Relaxed structures from a DFT study of Ir on Pb's site in Pb2ZrTiO6 (R3m)

They can include metastable forms and reference structures, such as a clean host or a free molecule. Learned potentials proposed many of the starting structures, and made any amorphous part.

A periodic cell (IrO36Pb11Ti6Zr6, charge +3), relaxed in r2SCAN with forces of up to 0.25 eV/Å left:
60
Lattice="5.7339 -6.621 -4.7477 -2.867 8.2762 -4.7477 5.7339 6.621 4.7477" pbc="T T T"
O 4.42 2.403 -7.296
Ti 2.979 1.636 -6.289
O 2.655 3.306 -5.38
O 4.155 5.829 -5.437
O 5.838 -1.594 -5.288
O 4.102 0.72 -5.179
O 1.221 5.804 -5.185
O 7.06 5.787 -5.166
Pb 3 -1.639 -4.867
Pb 0.13 3.214 -4.917
Ir 7.903 7.533 -4.874
Pb 5.831 3.2 -4.811
Zr 5.807 -0.007 -3.898
Zr 2.862 4.965 -3.925
Zr 8.648 4.857 -3.839
O 7.621 8.943 -3.597
O 1.765 -0.735 -2.953
O 7.471 -0.684 -2.871
O 5.591 1.753 -2.865
O 8.364 6.765 -2.937
O 1.67 9.272 -2.933
O 4.396 -1.019 -2.777
O 7.183 3.98 -2.764
O 1.449 4.124 -2.759
O 4.385 4.176 -2.84
O -1.247 4.299 -2.824
O 2.765 6.726 -2.809
O 4.465 8.908 -2.67
Pb 5.445 -3.251 -2.547
Pb 8.782 1.607 -2.528
Pb 3.016 1.72 -2.526
Pb 0.138 6.491 -2.549
Pb 5.692 6.585 -2.443
Ti 8.401 -1.726 -1.626
Ti 2.8 -1.521 -1.49
Ti 0.018 3.269 -1.507
Ti 5.752 3.314 -1.474
Ti 2.935 8.238 -1.469
O 3.058 0.093 -0.56
O 4.26 2.583 -0.573
O 9.937 2.686 -0.596
O 6.987 7.586 -0.644
O 1.325 7.666 -0.553
O 2.929 9.994 -0.554
O 7.067 2.312 -0.463
O 3.89 13.058 -0.472
O 8.774 -0.153 -0.421
O 1.429 2.578 -0.445
Pb 2.832 4.757 -0.412
O 5.745 4.935 -0.429
O 4.13 7.349 -0.332
Pb 5.582 0.052 -0.085
Zr 8.545 1.668 0.813
Zr 2.755 1.62 0.887
Zr 5.844 6.63 0.912
O 3.066 3.501 1.871
O 5.69 8.475 1.865
O 8.626 3.304 2.012
Pb 5.57 3.173 2.165
O 4.742 5.935 2.611

A periodic cell (IrO36Pb11Ti6Zr6, charge +2, atomic moments summing to 2.8 μB), relaxed in r2SCAN with forces of up to 0.13 eV/Å left:
60
Lattice="5.7339 -6.621 -4.7477 -2.867 8.2762 -4.7477 5.7339 6.621 4.7477" pbc="T T T"
O 4.337 2.503 -7.281
Ti 2.951 1.735 -6.153
O 5.719 -1.573 -5.324
O 1.562 5.934 -5.321
O 7.37 6.091 -5.303
O 4.167 0.799 -5.155
O 2.719 3.306 -5.202
O 4.483 5.825 -5.213
Pb 3.031 -1.503 -4.868
Pb 5.847 3.269 -4.939
Pb 0.125 3.298 -4.836
Ir 7.51 7.687 -4.262
Zr 5.808 0.062 -3.908
Zr 8.698 4.87 -3.938
Zr 2.913 5.015 -3.942
O 8.675 6.838 -3.012
O 7.358 9.111 -3.008
O 4.325 -0.908 -2.892
O 5.671 1.822 -2.856
O 1.29 4.237 -2.887
O 7.021 4.277 -2.855
O 1.564 9.209 -2.949
O 3.03 -3.22 -2.768
O 7.22 -0.857 -2.755
O 2.772 6.772 -2.817
O 4.264 9.145 -2.774
O 4.265 4.151 -2.726
Pb 5.501 -3.106 -2.589
Pb 8.98 1.609 -2.582
Pb 0.176 6.509 -2.538
Pb 3.001 1.756 -2.447
Pb 5.557 6.48 -2.38
Ti 8.511 -1.702 -1.729
Ti 5.787 3.322 -1.57
Ti 2.786 -1.638 -1.482
Ti 0.03 3.33 -1.459
Ti 2.897 8.29 -1.543
O 7.114 7.442 -0.639
O 1.323 7.622 -0.593
O 2.678 10.018 -0.588
O 2.999 0.035 -0.532
O 8.871 0.073 -0.524
O 1.489 2.612 -0.52
O 4.307 2.566 -0.525
O 7.12 2.559 -0.489
O 10.035 2.64 -0.51
O 5.619 4.99 -0.496
O 4.195 7.54 -0.46
O 4.493 12.322 -0.442
Pb 3.104 4.834 -0.265
Pb 5.508 0.016 -0.158
Zr 8.49 1.819 0.821
Zr 2.692 1.573 0.862
Zr 5.833 6.606 0.924
O 4.182 5.865 1.848
O 3.039 3.408 1.939
O 7.332 5.742 1.922
O 5.706 8.411 1.904
O 4.328 10.679 1.938
Pb 5.572 3.101 2.035

A periodic cell (IrO78Pb25Ti13Zr13, charge +2, atomic moments summing to 2.8 μB), relaxed in r2SCAN:
130
Lattice="11.4679 -3.3105 4.7477 8.6009 1.6552 -9.4954 2.867 8.2762 9.4954" pbc="T T T"
O 10.031 2.484 -7.306
Ti 8.659 1.699 -6.158
O 7.125 0.752 -5.441
O 12.796 0.869 -5.371
O 15.663 0.762 -5.287
O 9.911 0.731 -5.211
O 8.452 3.261 -5.217
Pb 11.551 3.299 -4.848
Zr 11.48 -0.009 -3.871
Zr 17.071 0.135 -3.911
Zr 8.603 4.945 -3.882
O 18.815 -0.856 -3.052
O 13.017 -0.873 -2.886
O 15.746 -0.949 -2.859
O 5.771 1.782 -2.892
O 11.543 1.772 -2.879
O 10.1 4.059 -2.876
O 7.047 4.163 -2.867
O 12.796 4.203 -2.855
O 17.184 1.744 -2.813
Pb 11.679 6.466 -2.539
Pb 8.563 1.623 -2.446
Pb 14.305 1.712 -2.423
Ti 14.316 -1.631 -1.489
Ti 5.704 3.296 -1.516
Ti 11.42 3.265 -1.539
Ti 17.203 3.342 -1.487
O 8.6 0.011 -0.563
O 14.335 0.02 -0.577
O 10.035 2.45 -0.589
O 4.289 2.468 -0.601
O 7.167 2.533 -0.558
O 12.904 2.52 -0.568
O 18.646 2.51 -0.568
O 11.356 4.97 -0.585
O 13.029 7.248 -0.592
O 10.219 7.69 -0.59
O 2.925 -0.019 -0.527
O 15.778 2.497 -0.538
O 17.141 4.981 -0.542
Pb 5.578 0.016 -0.09
Pb 11.413 -0.011 -0.053
Pb 17.195 0.059 -0.064
Pb 8.561 4.914 -0.055
Pb 14.48 4.942 -0.097
Zr 11.547 6.446 0.832
Zr 2.695 1.572 0.903
Zr 8.537 1.633 0.865
Zr 14.27 1.645 0.868
O 11.564 8.455 1.668
O 10.108 0.797 1.84
O 4.397 0.878 1.832
O 8.715 3.425 1.829
O 15.628 5.852 1.833
O 11.363 -1.558 1.909
O 12.789 0.765 1.887
O 15.846 0.817 1.865
O 2.939 3.4 1.86
O 14.455 3.403 1.895
O 20.116 3.407 1.917
O 7.212 5.703 1.888
O 9.922 5.864 1.853
O 7.072 0.799 1.951
O 12.958 5.689 1.953
O 18.661 5.799 2.018
Pb 8.812 -1.616 2.204
Pb 5.543 3.146 2.226
Pb 17.01 3.155 2.214
Pb 14.347 -1.69 2.347
Pb 11.349 3.206 2.279
Pb 8.316 8.1 2.317
Pb 14.459 8.169 2.265
Ti 19.932 4.878 3.028
Ti 5.712 -0.027 3.216
Ti 8.56 4.936 3.224
Ti 11.448 -0.024 3.275
Ti 14.325 4.937 3.252
O 10.045 4.127 4.145
O 15.854 4.209 4.148
O 12.887 -0.776 4.221
O 9.912 -0.67 4.157
O 5.607 1.638 4.186
O 11.426 1.673 4.153
O 17.156 1.668 4.171
O 7.211 4.038 4.158
O 12.975 4.093 4.23
O 4.278 4.161 4.188
O 8.501 6.553 4.229
O 14.377 6.617 4.19
O 20.337 6.654 4.187
O 18.77 4.177 4.291
Pb 14.263 1.579 4.695
Pb 8.681 1.731 4.663
Pb 17.135 6.523 4.696
Pb 5.804 6.634 4.719
Pb 11.472 6.703 4.699
Ir 21.832 5.979 5.2
Zr 5.794 3.29 5.585
Zr 17.155 3.26 5.596
Zr 11.472 3.37 5.596
Zr 8.615 8.312 5.583
O 12.879 2.316 6.621
O 7.237 2.403 6.648
O 9.959 2.402 6.602
O 15.592 2.51 6.62
O 17.155 5.032 6.64
O 5.776 5.07 6.577
O 7.11 7.42 6.628
O 10.128 7.412 6.599
O 11.484 5.057 6.668
O 4.396 7.378 6.658
O 12.83 7.408 6.653
Pb 11.446 0.189 7.014
Pb 8.584 5.088 7.032
Pb 14.403 4.961 7.058
Ti 14.341 1.631 7.973
Ti 5.705 6.61 8.009
Ti 11.49 6.619 8
O 12.884 0.803 8.912
O 14.21 3.315 8.917
O 7.225 5.829 8.89
O 10.058 5.777 8.943
O 15.726 5.812 8.935
O 12.887 5.818 8.963
O 18.555 5.772 8.98
Pb 11.655 3.374 9.274
Zr 8.626 4.986 10.35
Zr 14.361 4.944 10.41
O 12.717 4.16 11.268
O 8.461 6.763 11.344

A periodic cell (IrO36Pb11Ti6Zr6, charge +4, net moment 3 μB), relaxed in HSE06 with forces of up to 0.20 eV/Å left:
60
Lattice="5.7339 -6.621 -4.7477 -2.867 8.2762 -4.7477 5.7339 6.621 4.7477" pbc="T T T"
Ir 2.868 1.694 -9.001
O 3.298 0.252 -7.663
O 3.891 2.767 -7.631
Ti 2.855 1.657 -6.081
O 4.319 0.963 -5.207
O 2.658 3.263 -5.192
O 4.477 5.759 -5.205
O 1.439 5.966 -5.248
O 5.541 -1.846 -5.136
O 7.713 6.877 -5.067
O 4.942 -5.018 -5.029
Pb 5.846 3.329 -4.814
Zr 2.944 5.03 -3.951
Zr 5.612 -0.02 -3.894
O 7.069 4.385 -2.992
O 1.286 8.852 -2.98
O 3.21 -3.287 -2.933
O 7.162 -1.031 -2.861
O 0.253 1.77 -2.878
O 5.99 1.752 -2.856
O 7.134 8.652 -2.912
O 4.144 9.246 -2.872
O 4.288 3.943 -2.79
O 1.306 4.262 -2.787
O 2.954 6.71 -2.8
Pb 5.733 -3.237 -2.603
O 4.164 -0.652 -2.65
Pb 8.438 1.738 -2.63
Pb 2.891 1.79 -2.554
Pb 0.202 6.703 -2.573
Pb 5.756 6.512 -2.507
Ti 2.865 -1.926 -1.723
Ti 8.463 -1.471 -1.664
Ti 0.237 3.37 -1.553
Ti 5.679 3.304 -1.487
Ti 2.901 8.264 -1.485
O 8.263 0.102 -0.679
O 4.449 12.079 -0.706
O 7.399 2.728 -0.597
O 1.71 2.779 -0.598
O 5.644 4.935 -0.572
O 2.619 9.992 -0.6
O 4.466 2.309 -0.499
O 1.504 7.339 -0.542
O 7.242 7.304 -0.534
O 4.289 7.585 -0.509
O 1.681 -0.006 -0.306
Pb 8.451 4.943 -0.267
Pb 2.931 5.179 -0.241
Pb 5.645 -0.032 -0.142
Pb 5.782 9.846 -0.061
Zr 8.573 1.523 0.771
Zr 3.05 11.625 0.838
Zr 2.81 1.81 0.918
Zr 5.763 6.6 0.982
O 7.228 5.477 1.799
O 4.105 5.832 1.834
O 4.279 10.585 1.967
O 3.059 3.342 2.106
Pb 5.77 3.206 2.171

A periodic cell (IrO36Pb11Ti6Zr6, charge +3), relaxed in HSE06 with forces of up to 0.16 eV/Å left:
60
Lattice="5.7339 -6.621 -4.7477 -2.867 8.2762 -4.7477 5.7339 6.621 4.7477" pbc="T T T"
O 3.096 0.477 -8.129
O 1.744 2.497 -7.64
O 4.296 2.576 -7.464
Ti 2.802 1.71 -6.109
O 4.284 0.758 -5.378
O 7.128 5.687 -5.359
O 4.254 5.728 -5.3
O 1.344 5.881 -5.162
O 5.591 -1.871 -5.083
O 2.779 3.192 -5.079
Pb 5.777 3.474 -4.807
Ir 6.126 -5.986 -4.328
Zr 8.626 5.133 -3.975
Zr 5.571 -0.01 -3.885
Zr 2.814 4.936 -3.89
O 3.064 -3.213 -2.924
O 7.148 -0.896 -2.864
O 0.17 1.785 -2.949
O 5.925 1.78 -2.914
O 7.19 4.194 -2.874
O 3.032 6.712 -2.891
O 4.45 4.136 -2.838
O 1.5 8.953 -2.809
Pb 8.283 1.808 -2.66
O 4.402 9.097 -2.724
Pb 5.994 -3.165 -2.606
O 4.155 -0.664 -2.599
Pb -0.056 6.868 -2.59
O 1.437 4.159 -2.535
Pb 5.524 6.611 -2.499
Pb 2.559 1.474 -2.444
Ti 2.912 -1.878 -1.657
Ti 5.654 3.358 -1.563
Ti 0.023 3.454 -1.637
Ti 8.651 -1.618 -1.506
Ti 2.798 8.27 -1.502
O 4.341 12.122 -0.725
O 4.387 2.41 -0.577
O 7.404 2.581 -0.589
O 1.482 7.302 -0.571
O 7.197 7.339 -0.622
O 8.359 -0.133 -0.454
O 10.508 1.605 -0.469
O 5.787 4.889 -0.524
O 4.296 7.386 -0.542
O 2.878 9.803 -0.433
O 2.16 0.026 -0.287
O 1.309 2.346 -0.337
Pb 5.456 9.83 -0.259
Pb 5.89 -0.215 -0.18
Pb 8.312 4.929 -0.238
Pb 2.72 5.163 -0.084
Zr 8.639 1.554 0.803
Zr 3.075 1.775 0.846
Zr 5.646 6.637 0.905
O 7.197 5.639 1.835
O 2.803 3.41 1.899
O 4.182 5.716 1.935
O 4.372 10.754 1.976
Pb 5.755 3.478 2.216

A periodic cell (IrO36Pb11Ti6Zr6, charge +2, net moment 3 μB), relaxed in HSE06:
60
Lattice="5.7339 -6.621 -4.7477 -2.867 8.2762 -4.7477 5.7339 6.621 4.7477" pbc="T T T"
O 4.111 2.423 -7.817
Ti 2.776 1.704 -6.166
O 4.322 0.817 -5.407
O 5.778 -1.676 -5.298
O 7.047 5.681 -5.267
O 1.338 5.844 -5.269
O 4.272 5.796 -5.34
O 2.932 3.244 -5.244
Pb 5.615 3.343 -4.809
Ir -1.741 7.608 -4.277
Zr 5.675 0.079 -3.93
Zr 8.521 4.796 -3.917
Zr 2.894 5.033 -3.938
O 8.579 6.754 -3.042
O 4.193 -0.923 -2.882
O 7.147 -0.922 -2.903
O 5.791 1.742 -2.869
O 1.415 4.086 -2.888
O 4.369 4.056 -2.891
O 4.208 9.042 -2.92
O 7.101 4.057 -2.797
O 2.919 6.699 -2.818
O 1.477 9.039 -2.84
Pb 6.019 -3.079 -2.597
O 7.109 8.97 -2.615
Pb 2.694 1.935 -2.513
Pb 8.447 1.626 -2.383
Pb 0.295 6.429 -2.39
Pb 5.658 6.735 -2.431
Ti 3.019 -1.751 -1.727
Ti 8.711 -1.654 -1.45
Ti 5.724 3.349 -1.492
Ti 2.893 8.301 -1.53
Ti -0.042 3.261 -1.433
O 2.573 -0.004 -0.563
O 4.322 2.445 -0.553
O 1.483 2.622 -0.569
O 4.365 7.497 -0.569
O 2.962 9.947 -0.596
O 8.491 -0.008 -0.538
O 7.121 2.469 -0.529
O 10.029 2.522 -0.494
O 5.725 4.936 -0.543
O 7.267 7.317 -0.494
O 1.536 7.42 -0.519
O 4.148 12.611 -0.529
Pb 8.45 5.076 -0.196
Pb 5.913 0.116 -0.087
Pb 2.766 5.067 -0.058
Pb 5.712 9.926 0.009
Zr 2.996 1.76 0.829
Zr 8.765 1.589 0.898
Zr 5.684 6.617 0.944
O 7.2 5.606 1.791
O 2.752 3.38 1.918
O 4.174 5.713 1.919
O 5.81 8.388 1.893
O 4.379 10.744 1.872
O 8.469 3.319 2.01
Pb 5.905 3.356 2.153

A periodic cell (IrO36Pb11Ti6Zr6, charge +1, net moment 2 μB), relaxed in HSE06:
60
Lattice="5.7339 -6.621 -4.7477 -2.867 8.2762 -4.7477 5.7339 6.621 4.7477" pbc="T T T"
O 4.089 2.444 -7.704
Ti 2.807 1.707 -6.186
O 4.303 0.81 -5.351
O 5.781 -1.685 -5.297
O 7.066 5.696 -5.295
O 1.368 5.83 -5.282
O 4.293 5.761 -5.343
O 2.9 3.248 -5.244
Pb 5.678 3.356 -4.794
Pb -0.006 3.324 -4.749
Ir -1.74 7.634 -4.29
Zr 5.691 0.06 -3.922
Zr 8.55 4.887 -3.91
Zr 2.912 5.019 -3.923
O 8.586 6.764 -2.959
O 4.191 -0.919 -2.893
O 7.157 -0.942 -2.887
O 5.806 1.729 -2.86
O 4.375 4.034 -2.889
O 1.409 4.097 -2.888
O 4.192 9.054 -2.925
O 7.111 4.059 -2.832
O 2.904 6.7 -2.83
O 1.46 9.015 -2.849
Pb 6.019 -3.133 -2.576
O 7.066 8.975 -2.61
Pb 2.702 1.878 -2.502
Pb 8.423 1.689 -2.402
Pb 0.299 6.448 -2.399
Pb 5.712 6.784 -2.434
Ti 3.019 -1.739 -1.691
Ti 8.692 -1.631 -1.464
Ti 5.699 3.345 -1.483
Ti 2.894 8.315 -1.511
Ti -0.05 3.262 -1.448
O 2.653 -0.013 -0.626
O 1.466 2.591 -0.584
O 4.368 7.516 -0.583
O 2.931 9.948 -0.583
O 4.209 12.573 -0.556
O 8.489 -0.019 -0.542
O 4.307 2.45 -0.547
O 7.12 2.464 -0.546
O 10.024 2.515 -0.513
O 5.703 4.932 -0.547
O 7.248 7.31 -0.511
O 1.527 7.434 -0.515
Pb 8.471 5.113 -0.171
Pb 5.882 0.126 -0.066
Pb 2.777 4.975 -0.037
Zr 2.925 1.664 0.827
Zr 8.742 1.615 0.894
Zr 5.678 6.626 0.922
O 7.189 5.624 1.777
O 2.748 3.361 1.868
O 4.176 5.699 1.901
O 5.81 8.392 1.877
O 4.379 10.739 1.868
O 8.48 3.338 1.979
Pb 5.872 3.404 2.194

A periodic cell (IrO36Pb11Ti6Zr6, net moment 1 μB), relaxed in HSE06 with forces of up to 0.12 eV/Å left:
60
Lattice="5.7339 -6.621 -4.7477 -2.867 8.2762 -4.7477 5.7339 6.621 4.7477" pbc="T T T"
O 4.053 2.501 -7.644
Ti 2.852 1.725 -6.2
O 4.274 5.755 -5.351
O 5.78 -1.706 -5.27
O 4.314 0.826 -5.345
O 7.043 5.699 -5.284
O 1.357 5.802 -5.294
O 2.846 3.257 -5.219
Pb 0.081 3.316 -4.78
Pb 5.787 3.41 -4.794
Ir -1.663 7.556 -4.232
Zr 5.661 0.054 -3.904
Zr 2.944 5.001 -3.896
Zr 8.626 4.951 -3.931
O 4.203 -0.916 -2.872
O 7.147 -0.944 -2.887
O 1.417 4.109 -2.885
O 4.413 4.067 -2.874
O 7.156 4.058 -2.888
O 2.913 6.737 -2.857
O 8.559 6.776 -2.92
O 4.132 9.168 -2.935
O 5.821 1.732 -2.844
O 1.409 9.002 -2.846
O 7.03 9.002 -2.604
Pb 5.947 -3.129 -2.54
Pb 8.377 1.747 -2.451
Pb 2.613 1.764 -2.509
Pb 0.306 6.498 -2.418
Pb 5.831 6.76 -2.418
Ti 2.959 -1.741 -1.651
Ti 8.682 -1.623 -1.472
Ti -0.059 3.287 -1.463
Ti 5.66 3.322 -1.474
Ti 2.909 8.284 -1.489
O 4.224 12.468 -0.657
O 2.693 -0.027 -0.616
O 7.145 2.497 -0.578
O 1.477 2.58 -0.605
O 5.743 4.949 -0.551
O 4.381 7.536 -0.598
O 2.877 9.951 -0.598
O 8.459 -0.031 -0.523
O 4.333 2.462 -0.51
O 10.032 2.505 -0.543
O 7.241 7.335 -0.53
O 1.553 7.445 -0.483
Pb 8.446 5.048 -0.128
Pb 5.839 0.108 -0.043
Pb 2.732 4.928 -0.012
Zr 2.833 1.631 0.85
Zr 8.737 1.61 0.859
Zr 5.667 6.596 0.919
O 7.229 5.719 1.79
O 2.749 3.37 1.859
O 8.496 3.386 1.876
O 4.152 5.729 1.908
O 5.854 8.389 1.852
O 4.402 10.74 1.868
Pb 5.859 3.224 2.192

A periodic cell (IrO36Pb11Ti6Zr6, charge -1), relaxed in HSE06 with forces of up to 0.13 eV/Å left:
60
Lattice="5.7339 -6.621 -4.7477 -2.867 8.2762 -4.7477 5.7339 6.621 4.7477" pbc="T T T"
O 4.054 2.491 -7.646
Ti 2.861 1.711 -6.228
O 4.324 0.826 -5.353
O 4.271 5.749 -5.352
O 7.041 5.692 -5.297
O 1.363 5.82 -5.287
O 5.772 -1.739 -5.234
O 2.843 3.261 -5.242
Pb 0.093 3.298 -4.788
Pb 5.808 3.421 -4.797
Ir -1.601 7.515 -4.202
Zr 5.663 0.05 -3.909
Zr 2.938 4.996 -3.887
Zr 8.646 4.995 -3.913
O 4.203 -0.913 -2.882
O 7.144 -0.947 -2.879
O 7.157 4.044 -2.908
O 1.413 4.097 -2.895
O 4.417 4.07 -2.877
O 2.935 6.746 -2.866
O 8.478 6.748 -2.88
O 4.126 9.192 -2.941
O 5.813 1.724 -2.837
O 1.409 8.999 -2.843
O 7.019 9.015 -2.604
Pb 5.907 -3.121 -2.525
Pb 2.606 1.721 -2.517
Pb 8.371 1.76 -2.466
Pb 0.243 6.537 -2.482
Pb 5.887 6.769 -2.442
Ti 2.919 -1.682 -1.582
Ti 8.67 -1.622 -1.478
Ti -0.059 3.291 -1.463
Ti 5.658 3.324 -1.475
Ti 2.907 8.274 -1.47
O 2.761 0.036 -0.676
O 4.234 12.439 -0.656
O 7.154 2.502 -0.587
O 10.032 2.492 -0.554
O 1.485 2.576 -0.618
O 5.751 4.953 -0.557
O 4.391 7.549 -0.594
O 2.878 9.958 -0.606
O 8.458 -0.041 -0.519
O 4.344 2.483 -0.498
O 7.237 7.358 -0.512
O 1.579 7.474 -0.438
Pb 8.471 5.032 -0.082
Pb 5.835 0.095 -0.029
Pb 2.711 4.893 -0.014
Zr 2.815 1.599 0.836
Zr 8.726 1.636 0.862
Zr 5.66 6.589 0.906
O 2.737 3.362 1.842
O 7.225 5.729 1.807
O 5.846 8.377 1.85
O 8.509 3.404 1.862
O 4.143 5.726 1.898
O 4.406 10.732 1.877
Pb 5.845 3.19 2.206

A periodic cell (IrO36Pb11Ti6Zr6, charge +4, net moment 3 μB), relaxed in DD-RSH-CAM with forces of up to 0.12 eV/Å left:
60
Lattice="5.7339 -6.621 -4.7477 -2.867 8.2762 -4.7477 5.7339 6.621 4.7477" pbc="T T T"
Ir 2.855 1.72 -8.967
O 3.29 0.261 -7.639
O 3.88 2.771 -7.6
Ti 2.868 1.647 -6.067
O 4.402 5.79 -5.258
O 1.42 5.892 -5.285
O 5.621 -1.789 -5.194
O 4.335 0.967 -5.215
O 2.667 3.247 -5.183
O 7.747 6.951 -5.066
O 4.898 -4.944 -4.986
Pb 0.087 3.229 -4.783
Pb 5.897 3.31 -4.777
Zr 2.956 5.028 -3.966
Zr 5.577 -0.033 -3.896
O 7.131 4.385 -3.031
O 1.27 8.896 -2.99
O 3.144 -3.329 -2.94
O 7.158 -0.988 -2.904
O 0.252 1.756 -2.878
O 5.975 1.768 -2.872
O 7.125 8.653 -2.886
O 4.121 9.205 -2.898
O 4.313 3.966 -2.804
O 1.344 4.2 -2.812
O 2.899 6.718 -2.835
O 4.165 -0.748 -2.707
Pb 5.706 -3.253 -2.556
Pb 8.396 1.739 -2.606
Pb 2.858 1.874 -2.544
Pb 0.255 6.73 -2.523
Pb 5.791 6.5 -2.445
Ti 2.874 -1.96 -1.75
Ti 8.417 -1.476 -1.713
Ti 0.222 3.384 -1.552
Ti 5.663 3.28 -1.473
Ti 2.939 8.263 -1.476
O 8.26 0.085 -0.691
O 4.431 12.095 -0.714
O 7.363 2.692 -0.611
O 1.7 2.76 -0.617
O 5.711 4.931 -0.587
O 1.515 7.364 -0.565
O 2.683 9.963 -0.601
O 4.443 2.353 -0.504
O 7.251 7.282 -0.535
O 4.303 7.527 -0.535
O 1.669 0.041 -0.293
Pb 8.373 4.941 -0.244
Pb 2.911 5.201 -0.224
Pb 5.659 -0.021 -0.076
Zr 8.604 1.491 0.746
Zr 2.778 1.83 0.929
Zr 3.119 11.65 0.869
Zr 5.753 6.592 1.014
O 7.227 5.468 1.797
O 4.093 5.818 1.829
O 4.342 10.594 1.968
O 2.992 3.377 2.098
Pb 5.806 3.137 2.201

A periodic cell (IrO36Pb11Ti6Zr6, charge +3), relaxed in DD-RSH-CAM with forces of up to 0.16 eV/Å left:
60
Lattice="5.7339 -6.621 -4.7477 -2.867 8.2762 -4.7477 5.7339 6.621 4.7477" pbc="T T T"
O 3.105 0.482 -8.117
O 1.742 2.488 -7.641
O 4.277 2.603 -7.477
Ti 2.802 1.718 -6.114
O 4.3 0.789 -5.385
O 7.146 5.706 -5.361
O 4.259 5.759 -5.299
O 5.641 -1.82 -5.15
O 1.353 5.842 -5.195
O 2.814 3.21 -5.11
Pb 3.065 8.049 -4.875
Pb 5.794 3.477 -4.779
Ir 6.119 -5.974 -4.324
Zr 8.637 5.157 -3.975
Zr 5.549 -0.004 -3.872
Zr 2.812 4.908 -3.877
O 7.134 -0.899 -2.888
O 5.905 1.777 -2.889
O 7.216 4.161 -2.912
O 3.013 6.692 -2.888
O 4.472 4.14 -2.841
O 1.486 8.956 -2.801
O 4.372 9.048 -2.794
Pb 6.01 -3.166 -2.552
O 4.141 -0.716 -2.637
Pb 8.262 1.823 -2.643
O 1.445 4.104 -2.566
Pb 5.522 6.597 -2.468
Pb -0.055 6.886 -2.541
Pb 2.51 1.425 -2.422
Ti 2.931 -1.919 -1.664
Ti 5.637 3.337 -1.554
Ti 0.03 3.459 -1.635
Ti 8.664 -1.624 -1.509
Ti 2.804 8.276 -1.516
O 4.341 12.146 -0.722
O 7.392 2.576 -0.595
O 5.821 4.903 -0.558
O 1.497 7.332 -0.566
O 4.31 7.398 -0.558
O 7.216 7.358 -0.608
O 8.373 -0.116 -0.496
O 4.382 2.453 -0.548
O 2.92 9.822 -0.495
O 10.51 1.644 -0.444
O 2.145 0.078 -0.287
O 1.29 2.36 -0.315
Pb 8.265 4.925 -0.224
Pb 5.443 9.827 -0.199
Pb 2.672 5.182 -0.078
Zr 8.65 1.539 0.8
Zr 3.076 1.793 0.86
Zr 5.624 6.615 0.901
O 8.75 3.38 1.827
O 7.188 5.636 1.824
O 5.902 8.367 1.819
O 2.785 3.417 1.921
O 4.167 5.708 1.921
O 4.4 10.731 1.944
Pb 5.769 3.451 2.245

A periodic cell (IrO36Pb11Ti6Zr6, charge +2, net moment 3 μB), relaxed in DD-RSH-CAM with forces of up to 0.26 eV/Å left:
60
Lattice="5.7339 -6.621 -4.7477 -2.867 8.2762 -4.7477 5.7339 6.621 4.7477" pbc="T T T"
O 4.141 2.397 -7.821
Ti 2.778 1.706 -6.165
O 4.308 0.811 -5.401
O 5.774 -1.682 -5.31
O 7.06 5.689 -5.28
O 1.356 5.834 -5.3
O 4.282 5.796 -5.345
O 2.942 3.24 -5.25
Pb 5.603 3.339 -4.788
Ir -1.722 7.595 -4.281
Zr 5.658 0.079 -3.921
Zr 8.513 4.787 -3.917
Zr 2.894 5.038 -3.941
O 8.604 6.744 -3.051
O 4.184 -0.927 -2.885
O 7.138 -0.921 -2.913
O 5.771 1.746 -2.881
O 1.413 4.088 -2.901
O 4.365 4.063 -2.896
O 4.223 9.038 -2.913
O 1.503 9.066 -2.853
O 7.087 4.052 -2.81
O 2.911 6.709 -2.832
Pb 6.027 -3.073 -2.575
O 7.132 8.974 -2.626
Pb 2.681 1.946 -2.498
Pb 8.444 1.63 -2.352
Pb 0.3 6.421 -2.36
Pb 5.662 6.737 -2.408
Ti 3.021 -1.752 -1.723
Ti 5.72 3.351 -1.497
Ti 2.889 8.301 -1.531
Ti 8.716 -1.653 -1.446
Ti -0.054 3.257 -1.432
O 2.586 -0.02 -0.555
O 4.31 2.462 -0.562
O 1.472 2.616 -0.583
O 5.735 4.935 -0.55
O 4.35 7.485 -0.577
O 2.955 9.939 -0.595
O 8.495 -0.009 -0.54
O 7.106 2.46 -0.548
O 10.024 2.513 -0.502
O 7.258 7.327 -0.509
O 1.524 7.418 -0.539
O 4.166 12.604 -0.529
Pb 8.435 5.088 -0.177
Pb 5.923 0.125 -0.061
Pb 2.76 5.073 -0.031
Pb 5.71 9.927 0.036
Zr 3.004 1.768 0.829
Zr 8.778 1.589 0.912
Zr 5.677 6.617 0.948
O 7.197 5.616 1.786
O 2.752 3.39 1.907
O 4.17 5.717 1.92
O 5.806 8.389 1.888
O 4.371 10.724 1.865
O 8.469 3.334 1.992
Pb 5.908 3.36 2.185
